## Ga₂ZnSe₂S₂ (C2)
DFT (LDA) results
volume: 21.2 Å³/atom

## In₃P₂As (C2/m)
DFT-PBEsol results
mean distance from the In site to its 4 nearest neighbours: 2.647 Å

## Cu₃AsTe₄ (I4̄2m)
DFT-PBEsol results
elastic constant C33: 76.48 GPa
elastic constant C44: 26.58 GPa
Poisson's ratio (Hill average): 0.353
longitudinal speed of sound in a polycrystal: 3.731 km/s
transverse speed of sound in a polycrystal: 1.778 km/s
elastic Debye temperature: 201.4 K

## Co₂SiGe₃ (Pn3̄m)
DFT-PBEsol results
volume: 14.0 Å³/atom

## AlB2-type HfB₂ (P6/mmm)
optB88-vdW results
volume: 9.9 Å³/atom
experimental value: volume 9.90 Å³/atom (diffraction)

## Zr3N4 (R-3m), -1.6% biaxial strain in the (0001) plane
DFT-r2SCAN results
strain normal to the (0001) plane: 1.498 %

## SbAs₃O₂S₄ (Cm)
HSE06+D3(BJ) results
calculated band gap: 1.86 eV

## AgTiSc (P4/nmm)
BEEF-vdW results
volume: 19.6 Å³/atom

## Ti2TaCd (Fm-3m)
HSE12 results
calculated band gap: 0.00 eV

## KGaSnS4 (I-4), -1.5% biaxial strain in the (001) plane
rev-vdW-DF2 results
energy relative to the unstrained cell: 1.609 meV/atom
mean in-plane stress, positive in tension: -0.613 GPa

## Ga4PAsSb2 (I-4)
DFT (LDA) results
hole mass (harmonic mean over directions): 0.085 m_e

## MgCdZn2O4 (Cmmm)
DFT-HSE06 results
mean electron effective mass: 0.23 m_e

## AlGa₂ZnCa (I4̄m2)
HISS results
bulk modulus: 66 GPa

## B20 RuGe (P213), +1% uniaxial strain along [110]
SevenNet-0 (machine-learned potential) results
lowest optical phonon at the zone centre (negative if imaginary): 64.48 cm⁻¹

## Bi₄Ir₄SeS₃ (R3)
DFT-r2SCAN results
mean electron effective mass: 0.40 m_e

## Pt2B (Fm-3m)
DFT-r2SCAN results
density of states within about 0.2 eV of the Fermi level: 0.238 states/eV per atom
mean Fermi velocity: 11.56 10⁵ m/s
Drude plasma energy (mean over directions): 8.094 eV
resistivity times mean free path, ρλ (mean over directions): 8.858 10⁻¹⁶ Ω m²
energy relative to the Pnnm structure: 55.25 meV/atom

## Al₃InN₂As₂ (P3m1)
DFT-r2SCAN results
lowest optical phonon at the zone centre (negative if imaginary): 52.44 cm⁻¹

## AlN (F4̄3m), 16 GPa
PBE0 results
calculated band gap: 5.35 eV
experimental value: AlN (zincblende, F-43m) at ambient pressure: band gap 5.34 eV

## MgBePN3 (Cm)
DFT-r2SCAN results
density: 3.119 g/cm³
mean distance to the nearest neighbour: 1.696 Å
lattice constant a: 5.265 Å
lattice constant b: 9.112 Å
lattice constant c: 4.721 Å
β of the conventional cell: 91.63 °

## ScSeCl (Pmmn)
rVV10 results
shear modulus (Hill average): 17.07 GPa
Young's modulus (Hill average): 43.56 GPa
Poisson's ratio (Hill average): 0.276

## HfAg (P21/m)
r²SCAN+SOC results
calculated band gap: 0.00 eV

## Cu₂MgGeTe₃Se (Cm)
PET-OMAD-S (machine-learned potential) results
bulk modulus: 52 GPa

## BiAg₂KCl₆ (R3̄)
MS2 results
remark: doubtful: it includes the strain energy of another functional's geometry
formation energy: -0.98 eV/atom

## Mg₇S₂Se₃Te₂ (R3m)
DFT-r2SCAN results
lowest optical phonon at the zone centre (negative if imaginary): 24.84 cm⁻¹